MnAu$_2$ (Immm) was studied in DFT-r2SCAN, where its average volume per atom equals 16.7 Å^3/atom.
Ga$_7$P$_3$As$_3$Sb (R3m) was studied in DFT-PBEsol, where its average volume per atom equals 22.3 Å^3/atom.
LiBeAs (P63mc) was studied in DFT-r2SCAN, where its average volume per atom equals 13.4 Å^3/atom. As measured, LiBeAs (P4/nmm) has a volume of 14.57 Å³/atom (diffraction).
Sr2CrTaO6 (I4/m) was studied in DFT-PBEsol (remark: not the ground state), where its average volume per atom equals 12.0 Å^3/atom.
LaAuGa$_6$ (P4/mmm) (at 15 GPa) was studied in TM, where its average volume per atom equals 17.0 Å^3/atom.
Within r2SCANh, Be$_2$ZnHgS$_4$ (P-42m) is found to have an average volume per atom of 18.2 Å^3/atom.
Within DFT (LDA), gamma-TiAl (P4/mmm) (-3% uniaxial strain along [001]) is found to have an average volume per atom of 15.2 Å^3/atom.
SnGeSSe (R3m) was studied in DFT-PBEsol (remark: doubtful: it relaxed to a cell whose proportions differ from the given one's by over 8%), where its average volume per atom equals 22.7 Å^3/atom.
Er$_2$SbO$_2$ (I4/mmm) was studied in DFT-PBEsol, where its average volume per atom equals 19.0 Å^3/atom.
ScAlIn (F-43m) was studied in MS-PBEl, where its average volume per atom equals 23.2 Å^3/atom.
Ti$_3$Zn$_2$Si (P4/mmm) was studied in DFT-r2SCAN, where its average volume per atom equals 14.8 Å^3/atom.
CaPt$_5$ (P6/mmm) was studied in DFT-r2SCAN, where its average volume per atom equals 18.1 Å^3/atom.